Computed values

alpha-tellurium dioxide(100) surface, film thickness 12.1 Å; HSE06; calculated E_g^dir 4.138 eV [measured: bulk TeO2 (alpha-TeO2 (paratellurite), P41212): smallest direct gap = 3.79 eV (powder, diffuse reflectance spectroscopy)]
SiSn (space group P63mc), (11-20) surface, 8.4 Å film, hydrogen-capped; HSE06; calculated E_g^dir 2.404 eV
CdHg4S2Se3 (space group Imm2); HSE06; calculated E_g^dir 0.326 eV
TaSe2H (space group R3m, #160), two-dimensional (2D) nanosheet, 3-layer-thick film; LAK; calculated E_g^dir 2.683 eV
RbKCl2 (space group Fm-3m); OFR2; calculated E_g^dir 5.126 eV
SnGeO3 (space group P2_1/c, #14), two-dimensional (2D) nanosheet, 2-layer-thick film; rVV10; calculated E_g^dir 2.019 eV
AgInSTe (space group Cc), (010) surface, 4.3 Å film; LDA; calculated E_g^dir 1.878 eV
potassium aurate(100) surface (space group Cmcm, #63), film thickness 10.8 Å; TASK; calculated E_g^dir 1.750 eV
NaLaSe2 (space group R-3m); HSE06; calculated E_g^dir 3.482 eV
stannite-type CuZn2InS4; HISS; calculated E_g^dir 2.579 eV
ordered Mg0.5Cd0.5S0.25Te0.75 (space group Cm, #8); HSE06; calculated E_g^dir 2.050 eV
RbAgS3, (001) film, about 10 Å thick (on the ordered crystal's own axes), with Se for the outermost S; HSE06; calculated E_g^dir 2.334 eV